Calculated properties

At the r²SCAN level, B8 magnesium telluride shows a unit cell dimension a of 4.205 angstrom and a unit cell dimension c of 6.855 angstrom.

At the r²SCAN level, Ti substituting for La in NaLa2FeO6 (space group R-3) (1 in 6) shows a unit cell dimension a of 5.615 angstrom, a unit cell dimension c of 13.29 angstrom and a volume change per atom of -1.231 %.

At the r²SCAN level, cubic Hf3OZr (space group Pm-3m) shows a unit cell dimension a of 4.507 angstrom.

According to r²SCAN, Si substituting for Al in Mn2CoAl (space group F-43m) (1 in 8) has a unit cell dimension a of 5.901 angstrom, an average nearest-neighbor distance at the 8-coordinate dopant site of 2.499 angstrom and a volume change per atom of -0.288 %.

According to r²SCAN, As incorporated on the Pb sublattice (9-fold site) in hexagonal Pb4Th5 (space group P6_3/mcm) (substitution level 1/16) has a unit cell dimension a of 9.783 angstrom, a unit cell dimension c of 6.629 angstrom, an average nearest-neighbor distance at the 9-coordinate dopant site of 3.344 angstrom and a volume change per atom of -1.218 %.

According to r²SCAN, Pb substituting for Sn in PdSnF6 (space group R-3) (1 in 4) has a unit cell dimension a of 5.137 angstrom, a unit cell dimension c of 15.18 angstrom, an average nearest-neighbor distance at the 6-coordinate dopant site of 2.418 angstrom and a volume change per atom of -1.220 %.

At the PBEsol level, LaMn4Se8 (space group R-3m) shows a unit cell dimension a of 7.034 angstrom and a unit cell dimension c of 20.13 angstrom.

At the r²SCAN level, tetragonal CuFeO3SSr2 (space group P4/nmm) shows a unit cell dimension a of 3.900 angstrom and a unit cell dimension c of 15.61 angstrom. Measurements on CuFeO3SSr2 (P4/nmm) find a = 3.902, c = 15.644 Å (300 K, synchrotron powder X-ray diffraction).

At the r²SCAN level, Se incorporated on the S sublattice (next to 1 Cd and 3 Hg) in rhombohedral CdHg3MgS5 (space group R3m) (substitution level 1/20) shows a unit cell dimension a of 4.161 angstrom, a unit cell dimension c of 50.76 angstrom, an average nearest-neighbor distance at the 4-coordinate dopant site of 2.642 angstrom and a volume change per atom of 0.659 %.

According to r²SCAN, P incorporated on the C sublattice (next to 6 Ta) in monoclinic C5MoTa2Zr2 (space group Cm) (substitution level 1/15) has a unit cell dimension a of 5.632 angstrom, a lattice parameter b of 3.250 angstrom, a unit cell dimension c of 13.31 angstrom, an average nearest-neighbor distance at the 6-coordinate dopant site of 2.491 angstrom and a volume change per atom of 3.490 %.

According to HSE06, a two-dimensional crystal of S2Se6Sn3Ti has a unit cell dimension a of 3.723 angstrom, a lattice parameter b of 12.97 angstrom and a vertical height h between the lowest and highest atoms of 3.178 angstrom.

According to r²SCAN, KAt (space group Fm-3m) has a unit cell dimension a of 7.277 angstrom.